Ag2Nb(S2)(P2S6) (Pnma) / revPBE / lattice constant a 12.892 Å / lattice constant b 27.176 Å / lattice constant c 7.009 Å [measured: a = 12.219, b = 26.372, c = 6.752 Å (diffraction, on the paper's own axes)]
Cu3Ba4Ge20 clathrate / revPBE+D3 / longitudinal speed of sound 4.07 km/s / transverse speed of sound 2.15 km/s / Debye temperature 253 K [measured: Debye temperature 258 K (clathrate, single crystal, single-crystal X-ray diffraction)]
BiMn2O5 (Pbam) / r2SCAN+rVV10 / lattice constant a 7.476 Å / lattice constant b 8.542 Å / lattice constant c 5.719 Å [measured: a = 7.54, b = 8.534, c = 5.766 Å (diffraction, on the paper's own axes)]
defect chalcopyrite In2ZnTe4 / hybrid DFT (HSE06) / computed least direct gap 1.71 eV [measured: smallest direct gap 1.87 eV (reflectivity)]
zinc-blende GaAs (F-43m) / BEEF-vdW / formation energy -0.35 eV/atom [measured: formation enthalpy -74 kJ/mol, or -0.383 eV/atom (zincblende)]
BiTeCl (#186) / hybrid DFT (HSE06) / computed least direct gap 2.17 eV [measured: band gap 0.77 eV (an absorption edge that doping may raise slightly, at 5 K, by infrared transmission, on thin flakes)]
mullite-type Fe4Bi2O9 / HSE06, corrected for spin-orbit coupling / formation energy -1.50 eV/atom
inverse spinel Fe2CuO4 (#74) / PBE+D3 (remark: D3 may have made this false) / formation energy -1.07 eV/atom [measured: Fe2CuO4 (phase not stated): formation enthalpy -231.35 kcal/mol (298 K)]
RbScSe2O6 (#186) / r2SCAN0 / formation energy -1.90 eV/atom
USi3 (Pm-3m) / DFT (PBEsol) / magnetic moment 0.00 μB/atom
cubic ZnS / revPBE / bulk modulus 64 GPa [measured: bulk modulus 77.1 GPa (cubic)]
Ba3Zr2S7 (P42/mnm), on the r2SCAN+rVV10 structure / DD-r2SCANH with spin-orbit coupling / computed least direct gap 1.95 eV [measured: band gap 1.28 eV (single crystal, 295 K, photoluminescence peak)]
tetragonal TlSe / r2SCAN0 / lattice constant a 8.132 Å / lattice constant c 7.040 Å [measured: a = 8.03, c = 7.01 Å (tetragonal)]
OsO4 (C2/c) / RPBE / volume 26.6 Å³/atom [measured: OsO4 (C2): volume 16.43 Å³/atom (diffraction)]
fayalite (Fe2SiO4) / hybrid DFT (HSE06) / isotropic shear modulus 44.7 GPa / isotropic Young's modulus 121 GPa / isotropic Poisson's ratio 0.352 / elastic constant C11 171 GPa / elastic constant C12 95.5 GPa / elastic constant C13 91.6 GPa [measured: shear modulus 50 GPa (fayalite), Young's modulus 141 GPa (296 K, from the bulk modulus and Poisson's ratio measured by Chung), Poisson's ratio 0.332 (295 K, Voigt-Reuss-Hill average of measured elastic constants)]
B1 YS / r2SCAN0 / isotropic shear modulus 44.3 GPa / isotropic Young's modulus 116 GPa / isotropic Poisson's ratio 0.315 / elastic constant C11 245 GPa / elastic constant C12 35.1 GPa / elastic constant C13 35.1 GPa [measured: shear modulus 48.9 GPa (from the elastic constants, on a single crystal), Young's modulus 125.5 GPa (single crystal, isotropic average of ultrasonic single-crystal elastic constants), Poisson's ratio 0.284 (NaCl type, polycrystal), C11 250 GPa, C12 20 GPa]
strontium chromium oxide (SrCrO4) (#14), at the r2SCAN geometry / CAM-B3LYP / computed least direct gap 7.50 eV
BiAgCs2Br6 double perovskite, after r2SCAN+rVV10 structural relaxation / hybrid DFT (HSE06) / computed band gap 2.08 eV [measured: band gap 2.3 eV (cubic double perovskite, powder, UV-Vis absorption)]
KInTe2O6 (#62) / DFT (PBE) / formation energy -1.32 eV/atom
AlSmO3 perovskite / hybrid DFT (HSE06) (remark: 4f levels left out) / computed least direct gap 6.37 eV
GaGd4SbS9 (#41) / PBE+D3 / spin moment of Gd 6.88 μB
scheelite-type MoCaO4 / r2SCAN+D4 / isotropic shear modulus 42.3 GPa / isotropic Young's modulus 109 GPa / isotropic Poisson's ratio 0.292 / elastic constant C11 157 GPa / elastic constant C12 68.2 GPa / elastic constant C13 51.1 GPa [measured: shear modulus 39.9 GPa (powellite, single crystal, 298 K, isotropic average), Young's modulus 103 GPa, Poisson's ratio 0.291 (293 K, Hill average from single-crystal elastic constants), C11 145 GPa (tetragonal 4/m, single crystal), C12 64.8 GPa (single crystal, 293 K), C13 44.8 GPa (single crystal, 293 K)]
Ti4AlN3 MAX phase / revPBE / volume 11.5 Å³/atom [measured: volume 11.33 Å³/atom (diffraction)]
intermetallic ZrPd (#63) / B3LYP / lattice constant a 3.393 Å / lattice constant b 10.570 Å / lattice constant c 4.374 Å
stibnite-type Bi2S3 / rVV10 / volume 26.0 Å³/atom [measured: volume 25.35 Å³/atom (diffraction)]
monoclinic Ga2Se3, at the r2SCAN geometry / QSGW / computed band gap 2.88 eV [measured: band gap 1.96 eV (β, 300 K, indirect, electroabsorption)]
iron germanide (Fe2Ge3) (#116) / B3LYP / computed band gap 0.24 eV
zinc bromide (ZnBr2) (#142) / DFT (r2SCAN) / computed band gap 3.97 eV
lanthanum iron antimonide (LaFe4Sb12) (#204) / BEEF-vdW / longitudinal speed of sound 4.45 km/s / transverse speed of sound 2.68 km/s / Debye temperature 307 K [measured: longitudinal speed of sound 4.6 km/s (skutterudite, 298 K, 99% dense), transverse speed of sound 2.71 km/s (skutterudite, 298 K, 99% dense), Debye temperature 315 K (skutterudite, 298 K, from elastic constants, 99% dense)]
ThO2 (Fm-3m) / optB88-vdW / elastic constant C33 355 GPa / elastic constant C44 73.3 GPa / elastic constant C66 73.3 GPa [measured: C44 79.7 GPa (cubic, single crystal, 298 K)]
ZnTe (F-43m) / BLYP / elastic constant C33 54.9 GPa / elastic constant C44 27.2 GPa / elastic constant C66 27.2 GPa [measured: C44 32.1 GPa]
thallium tantalum sulfide (TlTaS3) (#62) / BLYP / formation energy -0.88 eV/atom